- rhombohedral PbSi$_4$C$_3$Ge$_2$ [R3m]: GFN1-xTB (tight binding) volume per atom 16.1 Å³/atom
- trigonal Zn$_8$S$_7$Se [P3m1], uniaxial strain ε = +1% along [0001]: LDA volume per atom 19.0 Å³/atom
- NaFe2F7 [Cmmm]: PBE+U volume per atom 12.7 Å³/atom
- monoclinic WMo$_3$N$_4$ [P2/m], under biaxial strain of -1.2% in the (010) plane: GGA-PBEsol volume per atom 9.7 Å³/atom
- orthorhombic Na$_2$PtO$_2$ [Immm], uniaxial strain ε = +0.5% along [001]: r²SCAN volume per atom 13.6 Å³/atom; vs experiment: unstrained Na2PtO2 (Immm): volume 13.71 Å³/atom (diffraction)
- tetragonal In$_3$AsSb$_2$ [I-4m2], under biaxial strain of +1.5% in the (001) plane: PET-MAD-S 1.6 (machine-learned potential) volume per atom 33.1 Å³/atom
- LiLaBi2 [P4/nmm], +0.75% uniaxial strain along [110]: PET-OMat-S (machine-learned potential) volume per atom 28.9 Å³/atom
- fluorite titanium(IV) oxide [Fm-3m]: LDA volume per atom 8.9 Å³/atom; vs experiment: TiO2 (P42/mnm): volume 10.40 Å³/atom (diffraction)
- orthorhombic Sr$_2$ZrTiO$_6$ [Pmm2]: r²SCAN volume per atom 13.3 Å³/atom
- low cristobalite (silicon(IV) oxide), uniaxial strain ε = +2% along [001]: Tersoff (force field) volume per atom 15.5 Å³/atom; vs experiment: unstrained SiO2 (P41212): volume 14.36 Å³/atom (301 K, diffraction)
- orthorhombic GdLuO$_3$ [Pnma]: PBE+U volume per atom 13.9 Å³/atom
- tetragonal Mg$_6$N$_2$PSb [P4/mmm], uniaxial strain ε = -3.6% along [110]: r2SCAN+D4 volume per atom 14.8 Å³/atom
- Mo3SiC4 [P-43m]: TPSS volume per atom 12.3 Å³/atom
- beta-zirconium chloronitride, under biaxial strain of -1.5% in the (0001) plane: r2SCAN+D3(BJ) volume per atom 16.9 Å³/atom; vs experiment: unstrained ZrNCl (R-3m): volume 17.29 Å³/atom (diffraction)
- TlI-type stannous sulfide, uniaxial strain ε = +1.2% along [001]: LDA volume per atom 22.7 Å³/atom; vs experiment: unstrained SnS (Pnma): volume 24.19 Å³/atom (diffraction)
- monoclinic SrLa$_2$P$_2$Cl$_2$ [Cc], under biaxial strain of +1% in the (001) plane: GGA-PBE volume per atom 27.5 Å³/atom
- trigonal Ge$_4$SnC$_3$ [P3m1]: LDA volume per atom 15.0 Å³/atom
- orthorhombic HfZrNbN$_3$ [Imm2], uniaxial strain ε = -2% along [100]: GGA-PBEsol volume per atom 11.1 Å³/atom
- monoclinic Hf$_2$TiTaN$_4$ [P2/m]: GGA-PBE volume per atom 11.0 Å³/atom
- orthorhombic Si$_8$CGe$_7$ [Amm2], uniaxial strain ε = -1% along [100]: r²SCAN volume per atom 19.5 Å³/atom
- rhombohedral HgZnTe$_2$ [R-3m]: PET-OMAD-S (machine-learned potential) volume per atom 24.8 Å³/atom
- tetragonal La$_2$TiGaO$_6$ [P4/mmm]: GGA-PBEsol volume per atom 11.8 Å³/atom
- cubic Ga$_4$NSb$_3$ [P-43m]: GGA-PBEsol volume per atom 23.3 Å³/atom
- monoclinic Ta$_3$NbC$_4$ [C2/m], uniaxial strain ε = +1% along [001]: GGA-PBE volume per atom 11.3 Å³/atom